Crystal & Symmetry & System & observed & Functional & Remark & Result \\
\hline
Mg2Cd2ZnTe5 & Cm & neutral Te vacancy (next to 1 Cd, 2 Mg and 1 Zn), 30-atom cell & - & r2SCAN & - & mean outward shift of the defect site's first shell of neighbours -0.242 Å; largest shift of a host atom 1.242 Å \\
orthorhombic ordered GaAs$_{0.2}$Sb$_{0.8}$ & #44 & - & - & MACE-MPA-0 (machine-learned potential) & - & elastic Debye temperature 240.2 K \\
monoclinic GeSi$_{2}$N$_{4}$ & #9 & Bi dopant on a Ge site (Bi$_\text{Ge}$), sublattice concentration 1/4 & - & PBEsol & - & net spin moment of the cell 0.928 μB; largest spin moment on one atom 0.160 μB \\
monoclinic ordered Cd$_{0.25}$Hg$_{0.75}$Se$_{0.25}$S$_{0.25}$Te$_{0.5}$ & #8 & - & - & r²SCAN0 & doubtful: it includes the strain energy of another functional's geometry & energy of mixing from CdHg3Se2Te2 and CdHg3S2Te2 in the Cmm2 structure -6.765 meV/atom \\
TaGeSi & C2 & (001) surface, 13.3 Å film & bulk TaGeSi (phase not stated): band gap = 0 eV (metallic, no gap) & PBEsol & - & calculated band gap 0.00 eV \\
Sn3Se2S4 & P-1 & sheet, 2 layers & - & r²SCAN+D3(BJ)-ATM & - & electron affinity 5.24 eV \\
rhombohedral Sc$_{2}$CSe & #160 & neutral Sc vacancy defect (Vac$_\text{Sc}$) (7-fold site), 28-atom cell, μ$_{i}$ = μ$_{i}$(pure element) & - & PBEsol & doubtful: it includes the strain energy of another functional's geometry & formation energy 5.47 eV \\
monoclinic ordered W$_{0.5}$Mo$_{0.5}$SSe & #6 & - & - & r²SCAN+D3(BJ) & - & lattice constant a 5.608 Å; lattice constant b 3.237 Å; lattice constant c 6.600 Å; density 7.253 g/cm³; mean distance to the nearest neighbour 2.444 Å; β of the conventional cell 106.5 ° \\
rhombohedral Sb2Se3 & R-3m & sheet, 2 layers & Sb2Se3 (orthorhombic, Pbnm setting, Pnma): ionisation energy = 5.13 eV ((100) face, XPS valence band edge and secondary electron cut-off) & LDA & - & ionization potential 5.29 eV \\
monoclinic ordered MoS$_{1.5}$Te$_{0.5}$ & #8 & - & - & LDA & - & calculated band gap 0.75 eV \\
GeBi$_{2}$Te$_{4}$ & - & neutral Bi-on-Ge antisite defect (Bi$_\text{Ge}$) in a sheet, biaxial strain ε$_{∥}$ = +1%, cell size 28 atoms & - & PBEsol & doubtful & work function 4.49 eV \\
monoclinic Ni$_{3}$Al$_{4}$ & #12 & - & - & MEAM (force field) & doubtful: it relaxed to a cell whose proportions differ from the given one's by over 8% & volume 14.0 Å³/atom \\